Computed values

formula & space group & system & functional & remark & result & experimental value \\
\hline
orthorhombic iron tetraboride(0 0 1) & - & 7.5-Å-thick slab & PBEsol & - & N(E) within ~0.2 eV of E$_{F}$ 0.278 states/eV per atom; spin polarisation near the Fermi level -0.50 %; max. atomic spin moment m$_{s}$ 0.796 μB & - \\
Co$_{2}$Pt$_{2}$NiAl & - & (010) slab, about 7 Å thick, orientation given in the ordered crystal's axes, with copper in place of the outermost aluminum & LDA & - & N(E) within ~0.2 eV of E$_{F}$ 1.272 states/eV per atom; spin polarisation near the Fermi level -65.29 %; max. atomic spin moment m$_{s}$ 1.748 μB & - \\
IrSnSe$_{4}$ & #12 & two-dimensional (2D) nanosheet, 2 ML & optB86b-vdW & - & N(E) within ~0.2 eV of E$_{F}$ 0.649 states/eV per atom & - \\
LaYNi$_{2}$Ge$_{4}$(1 1 0) & #38 & 7.4-Å-thick slab & PBEsol & - & N(E) within ~0.2 eV of E$_{F}$ 0.621 states/eV per atom & - \\
Sc$_{4}$CoCu$_{3}$(1 1 0) & #123 & 6.7-Å-thick slab & PBEsol & - & N(E) within ~0.2 eV of E$_{F}$ 0.918 states/eV per atom; max. atomic spin moment m$_{s}$ 0.000 μB & - \\
MoRu$_{2}$Ni$_{2}$ & #107 & - & HISS & - & N(E) within ~0.2 eV of E$_{F}$ 0.744 states/eV per atom & - \\
CoPt & #129 & - & LDA & - & N(E) within ~0.2 eV of E$_{F}$ 1.077 states/eV per atom; average Fermi velocity 3.577 10⁵ m/s; spin polarisation near the Fermi level -40.79 %; max. atomic spin moment m$_{s}$ 1.747 μB & CoPt (P4/mmm): ordered moment 1.7 μB (for Co, on a powder) \\
La2CoAg & P21/m & (110) surface, 10.3 Å film & r2SCAN+rVV10 & - & N(E) within ~0.2 eV of E$_{F}$ 0.747 states/eV per atom & - \\
LiUN$_{2}$(0 0 1) & #141 & 5.5-Å-thick slab & LDA & - & N(E) within ~0.2 eV of E$_{F}$ 1.511 states/eV per atom; spin polarisation near the Fermi level 95.84 %; max. atomic spin moment m$_{s}$ 0.798 μB & - \\
TaMo$_{2}$S$_{6}$ & #8 & two-dimensional (2D) nanosheet, 2 ML & r2SCAN+D3(BJ)-ATM & - & N(E) within ~0.2 eV of E$_{F}$ 0.285 states/eV per atom & - \\
NiCu5 & P-3m1 & - & r2SCAN+rVV10 & - & N(E) within ~0.2 eV of E$_{F}$ 0.403 states/eV per atom; spin polarisation near the Fermi level -18.57 %; max. atomic spin moment m$_{s}$ 0.418 μB & - \\
CmPd$_{3}$ & #221 & - & HSE06 & not the ground state & N(E) within ~0.2 eV of E$_{F}$ 0.204 states/eV per atom; spin polarisation near the Fermi level -1.68 %; max. atomic spin moment m$_{s}$ 6.808 μB & - \\
LaCoIrGe$_{2}$(1 0 0) & #119 & 4.1-Å-thick slab & GAM & - & N(E) within ~0.2 eV of E$_{F}$ 0.758 states/eV per atom & - \\
BaAu$_{2}$GaSi & #129 & - & HSE06 & - & N(E) within ~0.2 eV of E$_{F}$ 0.357 states/eV per atom & - \\
CuGaAl & P4/nmm & (101) surface, 9.9 Å film & LDA & - & N(E) within ~0.2 eV of E$_{F}$ 0.450 states/eV per atom & - \\
Ba$_{2}$ZnAl(11-20) & #160 & 6.7-Å-thick slab & r2SCAN & - & N(E) within ~0.2 eV of E$_{F}$ 1.035 states/eV per atom & - \\
W$_{3}$Cr & #225 & - & r2SCAN+rVV10 & - & N(E) within ~0.2 eV of E$_{F}$ 0.434 states/eV per atom; average Fermi velocity 4.429 10⁵ m/s & - \\
TaVMo & - & (100) slab, about 8 Å thick, orientation given in the ordered crystal's axes, with niobium in place of the outermost vanadium & rMS-RPBEl & - & N(E) within ~0.2 eV of E$_{F}$ 0.848 states/eV per atom & - \\
Ba$_{3}$MnN$_{3}$(0001) & #176 & 13.6-Å-thick slab & PBEsol & - & N(E) within ~0.2 eV of E$_{F}$ 0.498 states/eV per atom; spin polarisation near the Fermi level 69.34 %; max. atomic spin moment m$_{s}$ 0.815 μB & - \\
AuBi$_{2}$Te(11-20) & #166 & 6.3-Å-thick slab & PBEsol & - & N(E) within ~0.2 eV of E$_{F}$ 0.491 states/eV per atom & - \\
Ti$_{2}$Ni$_{2}$Ga(1 0 1) & #127 & 9.6-Å-thick slab & SOGGA & - & N(E) within ~0.2 eV of E$_{F}$ 0.794 states/eV per atom & - \\
Ti$_{3}$Co$_{5}$Al$_{2}$(1 1 0) & #123 & 8.2-Å-thick slab & r2SCAN & doubtful & N(E) within ~0.2 eV of E$_{F}$ 0.515 states/eV per atom; spin polarisation near the Fermi level 11.74 %; max. atomic spin moment m$_{s}$ 1.333 μB & - \\
Sc2ZrGa2 & - & (101) film, about 12 Å thick (on the ordered crystal's own axes), with Al for the outermost Ga & HISS & - & N(E) within ~0.2 eV of E$_{F}$ 0.669 states/eV per atom & - \\
HfVAu$_{4}$ & #123 & - & PBEsol & - & N(E) within ~0.2 eV of E$_{F}$ 0.806 states/eV per atom; spin polarisation near the Fermi level 59.28 %; Hill-averaged shear modulus G$_{H}$ 46.68 GPa; E$_{VRH}$ 128.3 GPa; C$_{11}$ 186.1 GPa; C$_{12}$ 174.0 GPa & - \\